Computed values

crystal, symmetry, system, theory, calculated band gap Eg [eV], observed
zinc-blende aluminum monophosphide, -, under uniaxial strain of +3.6% in the [110] direction, HSE06@PBE, 2.08, "unstrained AlP (zincblende, F-43m): band gap = 2.45 eV (298 K, indirect)"
ordered Si0.5Ge0.5O2, "I4_1md, tetragonal", under uniaxial strain of +1% in the [001] direction, HSE06@PBE, 4.89, -
titanium(IV) oxide, "Pca2_1, orthorhombic", at the lattice parameters of HfO2, LAK, 2.36, unstrained TiO2 (phase not stated): band gap = 3.2 eV (bulk)
SbAl2PAs2, "Cm, monoclinic", -, HSE06@PBE, 0.56, -
HfZrTiN3, "C2, monoclinic", -, r²SCAN, 0.00, -
MnZn3SeTe3, Amm2, at 4 GPa, GGA-PBE, 0.32, -
SrF2, Pnma, +2.4% shear strain between [001] and [010], PBE0@PBE, 9.89, -
BiPO4, Cmcm, -, GLLB-SC, 6.48, "BiPO4 (P21/c): optical gap = 3.8 eV (from a Tauc plot for an indirect gap, at an unstated temperature, by diffuse reflectance, on a powder)"
SnMgO2, P4mm, at 4 GPa, GGA-PBE, 1.09, -
ordered InSe0.75S0.25, "P3m1, trigonal", "P3m1 chemical order, 0% hetero-pairs", HSE06@PBE, 1.03, -
In3PAs2, "I-4m2, tetragonal", -, PW91, 0.00, "In3PAs2 (alloy, F-43m): band gap = 0.7 eV (0 K, transmission edge and photoluminescence)"
Ca2AsCl, "P3m1, trigonal", +1.5% (0001) biaxial strain, LDA, 1.62, -